Computed values

| Crystal | Symmetry | System | Functional | Remark | V/N [Å³ per atom] | experiment |
|---|---|---|---|---|---|---|
| tetragonal scheelite BiVO4 | I41/a, #88 | under uniaxial strain of -1.5% in the [110] direction | SevenNet-l3i5 (machine-learned potential) | - | 13.1 | unstrained BiVO4 (Pbcn): volume = 13.51 Å³/atom (diffraction) |
| magnesium lutetium oxide (MgLu2O4) | I4/mmm, #139 | - | MACE-MPA-0 (machine-learned potential) | - | 11.5 | - |
| vanadium selenide (VSe) | P63/mmc, #194 | - | SevenNet-0 (machine-learned potential) | not the ground state | 17.7 | volume = 16.59 Å³/atom (diffraction) |
| ordered PtGe0.5Si0.5 | Pmma, #51 | biaxially strained by -1% in the (001) plane | PET-OMAD-S (machine-learned potential) | - | 14.9 | - |
| AuO2F6 | P-1, #2 | biaxially strained by +1.5% in the (001) plane | rev-vdW-DF2 | - | 13.1 | unstrained AuO2F6 (P-1): volume = 13.06 Å³/atom (diffraction) |
| CsCl-type PdLi | Pm-3m | -1% biaxial strain in the (001) plane | DFT-PBEsol | - | 12.8 | unstrained PdLi (Pm-3m): volume = 13.19 Å³/atom (diffraction) |
| yttrium tantalum oxide (YTaO4) | Cmmm, #65 | - | MACE-MPA-0 (machine-learned potential) | - | 13.6 | YTaO4 (P2/c): volume = 12.22 Å³/atom (diffraction) |
| lithium neodymium silver arsenide (LiNd2AgAs4) | P-4m2, #115 | - | DFT-PBE | - | 21.2 | - |
| ZnGeO2 | P4/nmm | - | DFT (LDA) | - | 12.0 | - |
| ordered Hf0.5Ti0.5S2 | P-3m1, #164 | - | optB88-vdW | - | 20.9 | - |
| sodium niobium oxide (NaNbO3) | R3m, #160 | - | PET-OMat-S (machine-learned potential) | - | 13.1 | NaNbO3 (Pbcm): volume = 11.92 Å³/atom (diffraction) |
| Ge9Si5 | R3m | -0.8% biaxial strain in the (0001) plane | MACE-MPA-0 (machine-learned potential) | - | 21.9 | - |
| barium zirconium titanium oxide (Ba3ZrTi2O9) | Cmm2, #35 | biaxially strained by +1.6% in the (100) plane | DFT-PBEsol | - | 13.7 | - |
| Sn2AsI | R-3m, #166 | pressurized to 6 GPa | PET-OMat-S (machine-learned potential) | - | 27.8 | - |
| Bi2RuFeO6 | C2/m | at 1.5 GPa | PET-OMat-S (machine-learned potential) | - | 12.8 | - |
| GeSb2Se2Te2 | R3m, #160 | under uniaxial strain of +1% in the [11-20] direction | rev-vdW-DF2 | - | 28.6 | - |
| Pb4SeSTe2 | P4/mmm, #123 | - | PET-OMat-S (machine-learned potential) | - | 32.2 | - |
| tetragonal SrTiO3 | I4/mcm | - | SevenNet-0+D3(BJ) (machine-learned potential) | - | 12.0 | volume = 11.84 Å³/atom (diffraction) |
| ZrTi3Nb2N6 | P4/mmm | +3% uniaxial strain along [100] | PET-MAD-S 1.6 (machine-learned potential) | - | 10.6 | - |
| barium nickel gallium oxide (BaNi2Ga2O7) | C2/c, #15 | - | PBE+U | - | 15.3 | - |
| yttrium scandium nitride (Y2Sc3N5) | C2/m, #12 | biaxially strained by +0.75% in the (001) plane | DFT-PBEsol | - | 12.6 | - |
| zinc hafnium tin oxide (Zn2HfSnO6) | R3, #146 | biaxially strained by -0.8% in the (10-10) plane | MACE-MPA-0 (machine-learned potential) | - | 11.8 | - |
| GeSi3C3Sn | P3m1, #156 | biaxially strained by +2% in the (0001) plane | GFN1-xTB (tight binding) | - | 14.6 | - |
| cobalt nickel silicide (Co3NiSi4) | R3, #146 | biaxially strained by +0.75% in the (0001) plane | CHGNet 0.3.0 (machine-learned potential) | - | 11.1 | - |
| Ge3Si5 | P3m1 | - | GFN1-xTB (tight binding) | - | 22.8 | - |
| HfWGa6 intermetallic | C2/m, #12 | - | DFT-r2SCAN | - | 15.8 | - |
| NbMn2 Laves phase | - | under uniaxial strain of -0.5% in the [11-20] direction | DFT-PBE | - | 13.1 | - |
| Co5AuSn2 intermetallic | Amm2, #38 | - | PET-OMat-S (machine-learned potential) | - | 14.0 | - |
| PtCu3Al8 intermetallic | C222, #21 | biaxially strained by -3% in the (100) plane | PET-OMAD-S (machine-learned potential) | - | 14.5 | - |
| indium iodide (InI) | Cmcm, #63 | pressurized to 1.5 GPa | DFT-r2SCAN | - | 35.0 | InI (Cmcm) at ambient pressure: volume = 37.35 Å³/atom (diffraction) |
| ordered AlP0.6As0.4 | R3m, #160 | - | DFT-PBEsol | - | 21.4 | - |
| Mg2Cd2Se3Te | Cm, #8 | biaxially strained by +1.2% in the (001) plane | DFT-PBE | - | 30.3 | - |